cristobalite-type germanium(IV) oxide (P4<sub>1</sub>2<sub>1</sub>2, tetragonal), substitutional F on the O site (FO), 1 in 16 / HSE06@PBE / calculated widest gap near the Fermi level: 2.616 eV / calculated gap between filled and empty levels: 1.616 eV / net spin moment of the cell: 1 μB / largest spin moment on one atom: 0.216 μB [lab value: undoped GeO2 (rutile, P42/mnm): band gap 4.6 eV (single crystal, spectroscopic ellipsometry)]
H<sub>2</sub>Mg<sub>2</sub>SiO<sub>5</sub> (Cm, monoclinic) / HSE06@PBE / calculated widest gap near the Fermi level: 6.157 eV / calculated gap between filled and empty levels: 6.157 eV
Ge<sub>2</sub>Sb<sub>4</sub>SeTe<sub>7</sub> (P1, triclinic), substitutional Bi on the Sb site (BiSb) (site 3 of 4), 1 in 8 / LDA / calculated widest gap near the Fermi level: 0.311 eV / calculated gap between filled and empty levels: 0.311 eV
rhombohedral B4C (R-3m), neutral B vacancy (next to 5 B and 1 C), 60-atom cell / r2SCAN / calculated widest gap near the Fermi level: 0.409 eV / calculated gap between filled and empty levels: 0.409 eV [lab value: undoped B4C (R-3m): band gap 2.09 eV (boron carbide, exact stoichiometry not stated; later revised value)]
Mg3Zn2CdO6 (P31m), Cu substituting for Zn, 1 in 6 / PBEsol / calculated widest gap near the Fermi level: 0.443 eV / calculated gap between filled and empty levels: 0.000 eV
SnSi<sub>7</sub>C<sub>8</sub> (Pm, monoclinic), neutral Si vacancy (VSi) (site 1 of 7), 32-atom cell / GFN1-xTB (tight binding) / calculated widest gap near the Fermi level: 1.588 eV / calculated gap between filled and empty levels: 0.064 eV
MoWS<sub>3</sub>Se (P3m1, trigonal), substitutional Nb on the Mo site (NbMo), 1 in 4 / LDA / calculated widest gap near the Fermi level: 0.532 eV / calculated gap between filled and empty levels: 0.000 eV
willemite-II trisilicon tetranitride / PBE / calculated widest gap near the Fermi level: 4.102 eV / calculated gap between filled and empty levels: 4.102 eV [lab value: Si3N4 (amorphous): band gap 5.0 eV (approximate value)]
W2Mo2S7Te (P1) / GFN1-xTB (tight binding) (remark: doubtful: it relaxed to a cell whose proportions differ from the given one's by over 8%) / calculated widest gap near the Fermi level: 1.254 eV / calculated gap between filled and empty levels: 1.254 eV
ScCu2InO4 (P-3m1), N substituting for O (site 1 of 2), 1 in 16 / PBEsol / calculated widest gap near the Fermi level: 0.556 eV / calculated gap between filled and empty levels: 0.000 eV
HfSe<sub>2</sub> (hafnium(IV) selenide), substitutional Pt on the Hf site (PtHf) in a sheet, 1 in 12 / PBEsol / calculated widest gap near the Fermi level: 0.433 eV / calculated gap between filled and empty levels: 0.433 eV
W<sub>4</sub>SSe<sub>7</sub> (P3m1, trigonal), substitutional As on the Se site (AsSe) (site 2 of 7), 1 in 21 / PBE+D3(BJ) / calculated widest gap near the Fermi level: 0.399 eV / calculated gap between filled and empty levels: 0.000 eV
Ga<sub>2</sub>In<sub>2</sub>SSe<sub>3</sub> (P3m1, trigonal) / PBE+D3(BJ) / calculated widest gap near the Fermi level: 0.583 eV / calculated gap between filled and empty levels: 0.583 eV
wurtzite AlN (P63mc), under -0.5% of biaxial strain in the (0001) plane / HSE06+D3(BJ) / calculated widest gap near the Fermi level: 5.665 eV / calculated gap between filled and empty levels: 5.665 eV [lab value: unstrained AlN (adamantine, P63mc): band gap 6.2 eV (300 K)]
Zn<sub>5</sub>SSe<sub>2</sub>Te<sub>2</sub> (Imm2, orthorhombic), substitutional Ga on the Zn site (GaZn) (site 1 of 5), 10% Ga / optB88-vdW / calculated widest gap near the Fermi level: 0.381 eV / calculated gap between filled and empty levels: 0.000 eV
InGaAlN3 (P3m1), Pb substituting for Al (site 1 of 2), 1 in 6 / PBEsol0 / calculated widest gap near the Fermi level: 1.034 eV / calculated gap between filled and empty levels: 0.000 eV